## MgGa₂HfO₆ in R3
GGA-PBEsol results
calculated minimum direct band gap: 3.655 eV

## Hg2Zn4TeSSe4 in C2, +1.2% shear strain between [100] and [010]
GGA-PBEsol results
lowest optical-branch frequency at the BZ center (negative for an imaginary mode): 23.15 cm-1

## Sr₄OSe₃ in R3̄m
MN15 results
calculated minimum direct band gap: 4.568 eV

## MoRuCoSi3 in Pmm2
DFT-LDA results
calculated energy band gap: 0.00 eV

## Zr₃N₄ (trizirconium tetranitride) in R3̄m
r²SCAN+SOC results
formation energy per atom: -1.76 eV atom⁻¹

## Fe₂Ga₂Ge in C2/m
r²SCAN results
remark: not the ground state
net magnetic moment μ: 0.86 μB/atom

## ordered Si₀.₅Sn₀.₅ in P3m1
GGA-PBEsol results
remark: without LO-TO splitting
highest phonon wavenumber at q = 0 (without LO–TO splitting): 345 cm-1

## ordered BiGaS₀.₅Te₂.₅ in R3m
r²SCAN+rVV10 results
mass per unit volume: 6.883 g cm⁻³
average nearest-neighbor distance: 2.854 Å
cell length a: 4.135 Å
c lattice constant: 60.00 Å
avg. NN distance at the Ga site (6 neighbors): 2.881 Å

## ordered Cs₀.₅K₀.₅InCl₃ in R3
r²SCAN+D3(BJ)-ATM results
average volume per atom: 31.7 Å³ per atom

## 1T-vanadium(IV) telluride in P3̄m1, under biaxial strain of -1.5% in the (0001) plane
rVV10 results
average volume per atom: 26.3 Å³ per atom
expt.: unstrained VTe2 (C2/m): volume 24.47 Å³/atom (diffraction)

## ZrNbGe₂Sb₂ in P4mm, under biaxial strain of -3% in the (001) plane
rev-vdW-DF2 results
average volume per atom: 19.9 Å³ per atom

## ZrTiCu in P4/mmm
SevenNet-l3i5 (machine-learned potential) results
Hill shear modulus: 33.95 GPa
Young's modulus (Voigt–Reuss–Hill average): 92.93 GPa
elastic tensor component C11: 150.3 GPa
elastic tensor component C12: 93.51 GPa
elastic tensor component C13: 106.7 GPa
elastic tensor component C33: 145.7 GPa

## Li2GeMoN4 in I-4, +2% biaxial strain in the (001) plane
r²SCAN results
average volume per atom: 12.1 Å³ per atom

## Be₃CdSe₄ in P4̄3m
PET-OMat-S+D3(BJ) (machine-learned potential) results
energy relative to the composition-weighted average of BeSe and CdSe in their F4̄3m forms: 92.13 meV atom⁻¹

## Ti2RhAl8 in P4/mmm
HSE results
remark: doubtful: it includes the strain energy of another functional's geometry
formation energy per atom: -0.56 eV atom⁻¹

## InGa₄AlSb₆ in P3m1
vdW-DF2 results
formation energy per atom: -0.19 eV atom⁻¹

## Cu₃Te₂ in R32, constrained to the Pd₃Te₂ lattice
HSE results
electronic density of states near the Fermi level (within about 0.2 eV): 0.620 states/eV per atom

## In₄Al₂N₃P₃ in C222
GGA-PBEsol results
average volume per atom: 18.1 Å³ per atom

## zinc-blende ZnS in F4̄3m, +2% (110) biaxial strain, out-of-plane dimension fixed
Stillinger-Weber (force field) results
E_strained − E_unstrained: 7.566 meV atom⁻¹
average of the two in-plane principal stresses (tension taken as positive): 2.924 GPa

## WMo₂Al in Ama2
PET-MAD-S 1.6 (machine-learned potential) results
remark: without LO-TO splitting
highest phonon wavenumber at q = 0 (without LO–TO splitting): 350 cm-1

## ZrAl₂ (zirconium dialuminide) in P6/mmm
SCAN results
average volume per atom: 17.9 Å³ per atom

## CaLa₂SnO in P4/mmm
r²SCAN results
cell length a: 5.089 Å
c lattice constant: 4.818 Å
mass per unit volume: 6.023 g cm⁻³
average nearest-neighbor distance: 2.682 Å

## ordered BaYAgSTe₀.₅Se₁.₅ in Cm
r²SCAN results
average volume per atom: 26.9 Å³ per atom

## CdRhF₆ in R3̄
r²SCAN results
lowest optical-branch frequency at the BZ center (negative for an imaginary mode): 118.3 cm-1